DFT results

β′-TaRu, -1% isotropic strain within the (100) plane | TM | cell volume per atom 16 Å³ per atom [experimental value: unstrained TaRu (P4/mmm): volume = 15.37 Å³/atom (diffraction)]
wolframite-type nickel tungsten oxide, +4.5% strain applied along the [010] axis | DFT-HSE06 | cell volume per atom 11 Å³ per atom [experimental value: unstrained NiWO4 (P2/c): volume = 10.65 Å³/atom (diffraction)]
SrPtPb (P213, no. 198) | DFT-r2SCAN | cell volume per atom 30 Å³ per atom
Mo5Re (C2/m, no. 12) | DFT-r2SCAN | cell volume per atom 16 Å³ per atom
trilithium vanadate (I-42m, no. 121) | DFT-PBEsol | cell volume per atom 11 Å³ per atom [experimental value: Li3VO4 (Pmn21): volume = 10.65 Å³/atom (diffraction)]
SrPd3Li2 (P6/mmm) | SCAN | cell volume per atom 17 Å³ per atom
Ir4Ag3 (I4/mmm) | DFT-PBEsol | cell volume per atom 15 Å³ per atom
GaAlB2P4 (P3m1) | DFT-r2SCAN | cell volume per atom 16 Å³ per atom
ZrNi2Sb (Fm-3m, no. 225) | DFT (LDA) | cell volume per atom 15 Å³ per atom
Sr2PtCoSi2 (P-4m2), +1.6% biaxial strain in the (001) plane | DFT-r2SCAN | cell volume per atom 24 Å³ per atom
dimagnesium silicide (Fm-3m, no. 225) | PBEsol+D3(BJ) | cell volume per atom 21 Å³ per atom [experimental value: volume = 21.34 Å³/atom (diffraction)]
Ti3CoBi (P21/m) | DFT-PBEsol | cell volume per atom 17 Å³ per atom
SnSiO4 (Cmmm, no. 65) | rigid-ion Morse (force field) | cell volume per atom 10 Å³ per atom
LaNiAl (C2/m, no. 12) | DFT-r2SCAN | cell volume per atom 21 Å³ per atom
Ba6MgPbO2 (Fm-3m, no. 225), +2% isotropic strain within the (001) plane | DFT (LDA) | cell volume per atom 32 Å³ per atom
Ca2RhPt3 (R-3m) | MACE-MPA-0 (machine-learned potential) | cell volume per atom 19 Å³ per atom
FeCoNi2 (Imm2) | DFT-PBEsol | cell volume per atom 11 Å³ per atom
Na2ZnSiSe4 (I-4, no. 82) | PET-OMAD-S+D3(BJ) (machine-learned potential) (remark: doubtful: it relaxed to a cell whose proportions differ from the given one's by over 8%) | cell volume per atom 24 Å³ per atom
VCoGe2 (P4/nmm, no. 129) | vdW-DF2 | cell volume per atom 15 Å³ per atom
Ca2Pd6B (Fm-3m, no. 225) | mBEEF | cell volume per atom 16 Å³ per atom
HoBi2O4I (P4/mmm, no. 123) | DFT-r2SCAN | cell volume per atom 18 Å³ per atom [experimental value: volume = 18.15 Å³/atom (diffraction)]
SrMg5Te6 (C2/m, no. 12) | PET-MAD-S 1.6 (machine-learned potential) | cell volume per atom 28 Å³ per atom
W2Ru5Ni (Amm2, no. 38) | DFT-HSE06 | cell volume per atom 13 Å³ per atom
YInHf2O7 (Imma, no. 74) | DFT-PBEsol | cell volume per atom 13 Å³ per atom